Computed values

Q: What does PET-OMAD-S (machine-learned potential) give for indium gallium phosphide (InGa₅P₆) [P3m1, trigonal] (remark: without LO-TO splitting)?
A: The maximum zone-center phonon frequency (no LO-TO splitting) is 374 1/cm.

Task: estimate the PET-OMat-S (machine-learned potential) result for intermetallic AgAuCd₂Bi₂ [R3m, rhombohedral] (remark: without LO-TO splitting).
Answer: maximum zone-center phonon frequency (no LO-TO splitting) 115 1/cm

Task: estimate the PET-OMAD-S (machine-learned potential) result for Na6GeTe [Pmmm] (remark: without LO-TO splitting).
Answer: maximum zone-center phonon frequency (no LO-TO splitting) 244 1/cm

Task: estimate the DFT (PBE) result for Sn₃SiC₄ [P-43m, cubic] (biaxially strained by +2.4% in the (001) plane) (remark: without LO-TO splitting).
Answer: maximum zone-center phonon frequency (no LO-TO splitting) 645 1/cm

Task: estimate the DFT (r2SCAN) result for cubic perovskite calcium zirconate (at p = 3 GPa) (remark: without LO-TO splitting).
Answer: maximum zone-center phonon frequency (no LO-TO splitting) 636 1/cm

Task: estimate the PET-OMat-S (machine-learned potential) result for wurtzite SiGe ((0001) biaxial strain, ε_∥ = +3%, ε_⊥ = 0) (remark: without LO-TO splitting).
Answer: maximum zone-center phonon frequency (no LO-TO splitting) 377 1/cm
In experiments on Si0.5Ge0.5 (diamond-type random alloy, Fd-3m), the highest zone-centre phonon is 490 cm⁻¹ (film, 300 K, Raman scattering).

Task: estimate the PBE+D3(BJ) result for intermetallic Bi₂Pd [I4/mmm, tetragonal] ((001) biaxial strain, ε_∥ = +2.4%, ε_⊥ = 0) (remark: without LO-TO splitting).
Answer: maximum zone-center phonon frequency (no LO-TO splitting) 97 1/cm

Task: estimate the DFT (PBEsol) result for wurtzite InAs [P63mc] (+2% biaxial strain in the (0001) plane) (remark: without LO-TO splitting).
Answer: maximum zone-center phonon frequency (no LO-TO splitting) 201 1/cm
In experiments on InAs (P63mc), the highest zone-centre phonon is 217.2 cm⁻¹ (nanostructure, 78 K, Raman scattering).

Q: What does PET-OMat-S (machine-learned potential) give for Zr₂NCl [P-6m2, hexagonal] (remark: without LO-TO splitting)?
A: The maximum zone-center phonon frequency (no LO-TO splitting) is 457 1/cm.

Q: What does PET-OMat-S (machine-learned potential) give for titanium vanadium ruthenium oxide (TiV₂RuO₆) [R3, rhombohedral] (remark: without LO-TO splitting)?
A: The maximum zone-center phonon frequency (no LO-TO splitting) is 612 1/cm.

Q: What does DFT (PBEsol) give for intermetallic Hf₂Ag [I4/mmm, tetragonal] (at p = 1.5 GPa) (remark: without LO-TO splitting)?
A: The maximum zone-center phonon frequency (no LO-TO splitting) is 164 1/cm.

Q: What does r2SCAN+D4 give for cadmium mercury sulfide (CdHgS₂) [R3m, rhombohedral] (+1% strain applied along the [11-20] axis) (remark: without LO-TO splitting)?
A: The maximum zone-center phonon frequency (no LO-TO splitting) is 294 1/cm.

Task: estimate the r2SCAN+D4 result for Ga2PAs [P3m1] (remark: without LO-TO splitting).
Answer: maximum zone-center phonon frequency (no LO-TO splitting) 363 1/cm

Task: estimate the DFT-LDA result for 1T-tantalum diselenide [P-3m1, trigonal] (biaxially strained by -0.75% in the (0001) plane) (remark: without LO-TO splitting).
Answer: maximum zone-center phonon frequency (no LO-TO splitting) 274 1/cm

Task: estimate the MACE-MPA-0 (machine-learned potential) result for intermetallic InSn [P6₃/mmc, hexagonal] (biaxially strained by +0.5% in the (11-20) plane) (remark: without LO-TO splitting).
Answer: maximum zone-center phonon frequency (no LO-TO splitting) 116 1/cm

Task: estimate the DFT (PBE) result for Ruddlesden-Popper strontium orthotitanate [I4/mmm, tetragonal] (biaxially strained by +1% in the (110) plane) (remark: without LO-TO splitting).
Answer: maximum zone-center phonon frequency (no LO-TO splitting) 521 1/cm
Experiment gives unstrained Sr2TiO4 (I4/mmm) a highest zone-centre phonon of 578 cm⁻¹ (powder, Raman).

Q: What does PET-OMat-S (machine-learned potential) give for intermetallic Fe₅Co₂PdNi₂ [P4/mmm, tetragonal] (remark: without LO-TO splitting)?
A: The maximum zone-center phonon frequency (no LO-TO splitting) is 249 1/cm.

Q: What does DFT (r2SCAN) give for a sheet of H2MnO2 (remark: without LO-TO splitting)?
A: The maximum zone-center phonon frequency (no LO-TO splitting) is 3843 1/cm.

Q: What does PET-MAD-S 1.6 (machine-learned potential) give for barium tungsten selenide (Ba₃WSe₆) [Fm-3m, cubic] (remark: without LO-TO splitting)?
A: The maximum zone-center phonon frequency (no LO-TO splitting) is 276 1/cm.

Task: estimate the rev-vdW-DF2 result for SnGeO₂ [P4/nmm, tetragonal] (+2% strain applied along the [110] axis) (remark: without LO-TO splitting).
Answer: maximum zone-center phonon frequency (no LO-TO splitting) 513 1/cm

Q: What does PET-OMAD-S (machine-learned potential) give for indium scandium nitride (InScN₂) [Pna2₁, orthorhombic] (remark: without LO-TO splitting)?
A: The maximum zone-center phonon frequency (no LO-TO splitting) is 605 1/cm.

Q: What does GFN1-xTB (tight binding) give for SnGe₂Si₂ [R3m, rhombohedral] (remark: without LO-TO splitting)?
A: The maximum zone-center phonon frequency (no LO-TO splitting) is 402 1/cm.

Q: What does PET-OMat-S (machine-learned potential) give for zinc-blende aluminum phosphide [F-43m, cubic] (biaxially strained by +0.8% in the (001) plane) (remark: without LO-TO splitting)?
A: The maximum zone-center phonon frequency (no LO-TO splitting) is 424 1/cm.
Experimentally, unstrained AlP (F-43m) has a zone-centre TO phonon of 54.6 meV (300 K).

Q: What does Tersoff (force field) give for 4H-germanium (biaxially strained by +3% in the (10-10) plane) (remark: without LO-TO splitting)?
A: The maximum zone-center phonon frequency (no LO-TO splitting) is 321 1/cm.
Measurements on unstrained Ge (diamond, Fd-3m) find a highest zone-centre phonon of 300.7 cm⁻¹ (single crystal, 298 K, Raman scattering).

Q: What does DFT (PBE) give for strontium platinum antimonide (SrPtSb) [P-6m2, hexagonal] ((0001) biaxial strain, ε_∥ = +1.5%, ε_⊥ = 0) (remark: without LO-TO splitting)?
A: The maximum zone-center phonon frequency (no LO-TO splitting) is 164 1/cm.

Q: What does DFT (PBE) give for L12 ScGa₃ [Pm-3m, cubic] (remark: without LO-TO splitting)?
A: The maximum zone-center phonon frequency (no LO-TO splitting) is 239 1/cm.

Task: estimate the PET-OMAD-S (machine-learned potential) result for intermetallic HfTaMo₂ [P4/mmm, tetragonal] (remark: without LO-TO splitting).
Answer: maximum zone-center phonon frequency (no LO-TO splitting) 207 1/cm

Q: What does SevenNet-l3i5 (machine-learned potential) give for KCu7O4 [C2/m] (remark: without LO-TO splitting)?
A: The maximum zone-center phonon frequency (no LO-TO splitting) is 614 1/cm.

Q: What does MACE-MPA-0 (machine-learned potential) give for rock-salt lead telluride (remark: without LO-TO splitting)?
A: The maximum zone-center phonon frequency (no LO-TO splitting) is 33 1/cm.
Experiment gives it a highest zone-centre phonon of 31.7 cm⁻¹ (a transverse optical mode, at 300 K).

Q: What does SevenNet-0 (machine-learned potential) give for Nb2CAl MAX phase [P63/mmc] (remark: without LO-TO splitting)?
A: The maximum zone-center phonon frequency (no LO-TO splitting) is 615 1/cm.

Q: What does DFT (PBE) give for cubic NaTaO3 [Pm-3m] (+3% uniaxial strain along [001], other dimensions held) (remark: without LO-TO splitting)?
A: The maximum zone-center phonon frequency (no LO-TO splitting) is 549 1/cm.

Q: What does SevenNet-0 (machine-learned potential) give for ruthenium iridium nickel silicide (RuIrNiSi₆) [I4mm, tetragonal] (remark: without LO-TO splitting)?
A: The maximum zone-center phonon frequency (no LO-TO splitting) is 333 1/cm.